Computed values

With HSE12s, we obtain for the beryllium zinc telluride BeZnTe2 in P-4m2 (under uniaxial strain of +1.6% in the [110] direction) a calculated bandgap energy of 2.58 eV.
With DFT-HSE06, we obtain for Nb8Ni3Ru in C2/m (-1% biaxial strain in the (001) plane) a calculated bandgap energy of 0.00 eV.
With DFT (LDA), we obtain for W3Si4 in I4/mmm a calculated bandgap energy of 0.00 eV.
Calculations on the barium bismuth niobium oxide Ba2BiNbO6 in R-3 ((0001) plane strained biaxially by +1%) with DFT (LDA) yield a calculated bandgap energy of 2.08 eV. Measurements on Ba2BiNbO6 (double perovskite, R-3) find a band gap of 2.8 eV (film, 300 K, UV-vis-NIR absorption).